Computed values

compound	space group	system	method	remark	result	experiment
NiCuAl<sub>2</sub>	P4mm, no. 99	-	revTPSS	doubtful: it includes the strain energy of another functional's geometry	ΔE<sub>f</sub> -0.31 eV/atom	-
IrCu2	P-3m1	-3% biaxial strain in the (0001) plane	GGA-PBEsol	doubtful	⟨v<sub>F</sub>⟩ 5.235 10⁵ m/s; mean in-plane stress (negative in compression) -18.59 GPa	-
Cr<sub>2</sub>OSI<sub>2</sub>	Pmm2, no. 25	-	SCAN	doubtful: it includes the strain energy of another functional's geometry	ΔE<sub>f</sub> -1.17 eV/atom	-
2H-tungsten(IV) selenide	P6<sub>3</sub>/mmc, no. 194	-1.5% strain applied along the [0001] axis	LDA	-	ΔE vs. the undeformed cell 0.827 meV atom⁻¹; uniaxial tensile stress (negative in compression) -0.904 GPa	-
ordered In<sub>0.5</sub>Ga<sub>1.5</sub>O<sub>3</sub>	Cm, no. 8	-1% strain applied along the [001] axis	PET-OMat-S (machine-learned potential)	-	atomic volume 11.8 A^3/atom	-
BiFeO<sub>2</sub>S	P4mm, no. 99	-	GGA-PBE	not the ground state	ΔE<sub>f</sub> -0.89 eV/atom	-
CuPt-ordered Ga2PAs	R3m	-	GGA-PBEsol	-	lowest zone-center optical phonon frequency (negative if imaginary) 67.27 cm^-1	-
ordered Sc<sub>0.75</sub>In<sub>0.25</sub>N	R-3m, no. 166	-	GGA-PBEsol	-	atomic volume 11.5 A^3/atom	-
SrAuSi3	I4mm	+1.5% biaxial strain in the (001) plane	GGA-PBEsol	-	DOS near E<sub>F</sub> (about ±0.2 eV) 0.281 states/eV per atom; mean in-plane stress (negative in compression) 2.011 GPa	-
silicon(IV) oxide (SiO<sub>2</sub>)	C222<sub>1</sub>, no. 20	(100) plane strained biaxially by -4.5%, remaining dimensions unchanged	HSE	-	calculated electronic band gap 7.62 eV	unstrained SiO2 (phase not stated): band gap = 9.0 eV (300 K)
Al4PAs2Sb	Pm	-	GGA-PBEsol	-	atomic volume 23.7 A^3/atom	-
PbNiCl<sub>4</sub>	C2/m, no. 12	-	rev-vdW-DF2	-	atomic volume 24.0 A^3/atom	-
body-centered cubic elemental lithium	-	relaxed from bcc	PET-OMat-S (machine-learned potential)	-	polycrystalline shear modulus in the Voigt-Reuss-Hill approximation 3.77 GPa; Hill-averaged Young's modulus 10.32 GPa; elastic constant C<sub>11</sub> 13.96 GPa; elastic constant C<sub>12</sub> 12.72 GPa; elastic constant C<sub>44</sub> 9.79 GPa; VRH Poisson's ratio 0.369	shear modulus = 4.2 GPa (β (bcc, A2)), Young's modulus = 11.7 GPa (bcc), C11 = 13.42 GPa (bcc, single crystal, 298 K), C12 = 11.44 GPa (bcc, single crystal, 298 K), C44 = 10.8 GPa (bcc, single crystal, 78 K, adiabatic), Poisson's ratio = 0.36 (bcc, polycrystal, derived from measured elastic moduli)
indium(II) telluride (InTe)	-	ultrathin sheet	rSCAN	-	electron affinity χ 3.88 eV	-
AuGaAl<sub>2</sub>Sb<sub>4</sub>	Cm, no. 8	-	PET-MAD-S 1.6 (machine-learned potential)	-	atomic volume 29.3 A^3/atom	-
SrV<sub>3</sub>O<sub>8</sub>	P2<sub>1</sub>/m, no. 11	-	PBE+U	-	ΔE<sub>f</sub> -2.60 eV/atom	-
CaSrHf2O6	P4/mmm	at 12 GPa	r²SCAN	-	calculated minimum vertical band gap 4.668 eV	-
Mg5Se2Te3	C2/m	-	GGA-PBE	doubtful	effective mass of electrons 0.24 mₑ	-
InSbS<sub>2</sub>	R-3m, no. 166	-	GGA-PBEsol	-	crystal density 5.281 g/cm^3; ⟨d<sub>NN</sub>⟩ 2.827 Å; a 3.988 Å; unit-cell parameter c 20.59 Å; In-site bond length averaged over the 6 nearest neighbours 2.969 Å	-
MgCd<sub>3</sub>Zn<sub>4</sub>O<sub>8</sub>	Pm, no. 6	-	B3LYP	-	calculated electronic band gap 2.21 eV	-
HfZrO4	P-4m2	-3% biaxial strain in the (100) plane	WC	-	atomic volume 10.6 A^3/atom	-
Sc<sub>4</sub>N<sub>3</sub>F<sub>3</sub>	C2, no. 5	-	PET-MAD-S 1.6 (machine-learned potential)	-	atomic volume 12.8 A^3/atom	-
LiMgSb	P4/nmm, no. 129	-	GGA-PBE	-	calculated electronic band gap 0.00 eV	-
LaFeS3	Pm-3m	-	GGA-PBE	-	ΔE<sub>f</sub> -1.08 eV/atom	-
SrCaRu<sub>2</sub>O<sub>6</sub>	Imm2, no. 44	+0.75% strain applied along the [100] axis	GGA-PBEsol	-	magnetic moment 0.36 μB per atom	-
InAlSe<sub>3</sub>	P6<sub>3</sub>/mmc, no. 194	-	LDA	-	atomic volume 23.5 A^3/atom	-
TaZr<sub>2</sub>CGe<sub>2</sub>	P3m1, no. 156	-	GGA-PBEsol	-	ΔE<sub>f</sub> 0.13 eV/atom	-
Pt<sub>2</sub>Ir<sub>2</sub>GeSi<sub>3</sub>	Pm, no. 6	constrained to the Pt<sub>2</sub>Ni<sub>2</sub>GeSi<sub>3</sub> lattice	PW91	-	calculated electronic band gap 0.00 eV	-
CdZnSn2O6	R3	-2.25% biaxial strain in the (10-10) plane, other dimensions held	GGA-PBE	-	calculated minimum vertical band gap 1.491 eV	-
In<sub>3</sub>Ga<sub>2</sub>P<sub>3</sub>As<sub>2</sub>	Imm2, no. 44	-	r²SCAN	-	atomic volume 24.5 A^3/atom	-
ordered In<sub>0.75</sub>Al<sub>0.25</sub>P	Pmm2, no. 25	constrained to the In<sub>3</sub>AlAs<sub>4</sub> lattice	PBE0@PBE	-	calculated electronic band gap 1.84 eV	In0.75Al0.25P (alloy, P63mc): band gap = 2.05 eV (nanostructure, 300 K, cathodoluminescence)
ordered K<sub>0.4</sub>Na<sub>0.6</sub>Br	I4/mmm, no. 139	-	GGA-PBEsol	-	crystal density 3.027 g/cm^3; ⟨d<sub>NN</sub>⟩ 2.973 Å; a 4.421 Å; unit-cell parameter c 30.69 Å; Br-site bond length averaged over the 6 nearest neighbours 3.108 Å	-